Calculated properties

monoclinic MnMg3O4 [C2/m], -1.5% [001] uniaxial strain | PBEsol | calculated VBM–CBM gap 1.4 eV
cubic barium metastannate, -1% [001] uniaxial strain | HSE06@PBE | calculated VBM–CBM gap 2.6 eV [measured: unstrained BaSnO3 (cubic perovskite, Pm-3m): band gap = 2.99 eV (single crystal, 300 K, optical absorption)]
HfS2 [Pa-3] | HSE03 | calculated VBM–CBM gap 1.1 eV [measured: HfS2 (P-3m1): band gap = 2.0 eV (indirect)]
monoclinic zirconium chloride [P2/c], (010) in-plane biaxial strain of -0.75% | PBE+D3(BJ) | calculated VBM–CBM gap 3.6 eV
rhombohedral NbScPS2 [R3m] | PBE | calculated VBM–CBM gap 0.0 eV
vacancy-ordered double perovskite PdCs2I6 | r²SCAN | calculated VBM–CBM gap 0.2 eV
hexagonal MoVLa2N4 [P-6m2], (0001) in-plane biaxial strain of +1% | PBE | calculated VBM–CBM gap 0.0 eV
orthorhombic Cs3Cl2Br [Immm], -1.2% [100] uniaxial strain | HSE06 | calculated VBM–CBM gap 5.8 eV
trigonal cadmium metaarsenate [P-31m], (0001) in-plane biaxial strain of +3% | HSE06+D3(BJ) | calculated VBM–CBM gap 3.3 eV
hexagonal SnBaGe3O9 [P-6c2], under 16 GPa pressure | HSE06@PBE | calculated VBM–CBM gap 5.5 eV
hexagonal PdIrMn6 [P-6m2], +1.6% [0001] uniaxial strain | r²SCAN | calculated VBM–CBM gap 0.0 eV
fluorite-type strontium difluoride | HSE06 | calculated VBM–CBM gap 8.8 eV
orthorhombic barium metatitanate, (001) in-plane biaxial strain of +3% | GW (G0W0 from PBE) | calculated VBM–CBM gap 3.5 eV [measured: unstrained BaTiO3 (P4mm): band gap = 3.3 eV]
trigonal Tl9Sb2AsS9 [P3m1], (11-20) in-plane biaxial strain of +2% | HSE06@PBE | calculated VBM–CBM gap 2.2 eV
rhombohedral AlFeLa2O6 [R-3] | r2SCANh (remark: not the ground state) | calculated VBM–CBM gap 3.2 eV
trigonal Bi2SrO6 [P-31m], -3% [0001] uniaxial strain | HSE06@PBE | calculated VBM–CBM gap 2.6 eV [measured: unstrained Bi2SrO6 (P-31m): optical gap = 2.0 eV (diffuse reflectance)]
rhombohedral Sb3AsSe3 [R3m], -1.2% [1-100] uniaxial strain | HSE06 | calculated VBM–CBM gap 1.2 eV
CuBr2 [C2/m], -1.6% biaxial strain in the (001) plane | LDA | calculated VBM–CBM gap 0.0 eV
monoclinic Si3GeSn2 [Cm] | LDA | calculated VBM–CBM gap 0.0 eV
monoclinic Ni2PdPtSi4 [Pm], (100) in-plane biaxial strain of -1.2% | PBE | calculated VBM–CBM gap 0.0 eV
MoWS4, freestanding sheet, keeping the WMoSe4 lattice | HSE06 | calculated VBM–CBM gap 1.5 eV
NiSbSe4 [P2/m], +2.25% biaxial strain in the (001) plane | revPBE | calculated VBM–CBM gap 0.0 eV
Ga4AlPAs4 [I-4m2] | PBE0 | calculated VBM–CBM gap 2.4 eV
MgS2 [R-3m] | PBEsol | calculated VBM–CBM gap 0.9 eV
LuCuSn [P63mc], +1.6% biaxial strain in the (10-10) plane, other dimensions held | PBEsol | calculated VBM–CBM gap 0.0 eV
W2TiVO8 [Pmmm] | LDA (remark: doubtful) | calculated VBM–CBM gap 0.0 eV
orthorhombic ZrSi5Ge6 [Pmm2] | PBE | calculated VBM–CBM gap 0.0 eV
tetragonal zirconium(IV) oxide, +1.6% [100] uniaxial strain | GW (G0W0 from LDA) | calculated VBM–CBM gap 5.7 eV [measured: unstrained ZrO2 (tetragonal, P42/nmc): band gap = 5.8 eV]
LiTl2Bi3Se6 [C2/m], +1.5% biaxial strain in the (010) plane | LDA | calculated VBM–CBM gap 0.4 eV
cubic BiRb3 | r²SCAN | calculated VBM–CBM gap 0.5 eV
rhombohedral TiHfCs4Cl12 [R-3m], under 4 GPa pressure | RPBE | calculated VBM–CBM gap 2.4 eV
monoclinic AlGa6As6Sb [Cm], (001) in-plane biaxial strain of -0.8% | PBE | calculated VBM–CBM gap 0.4 eV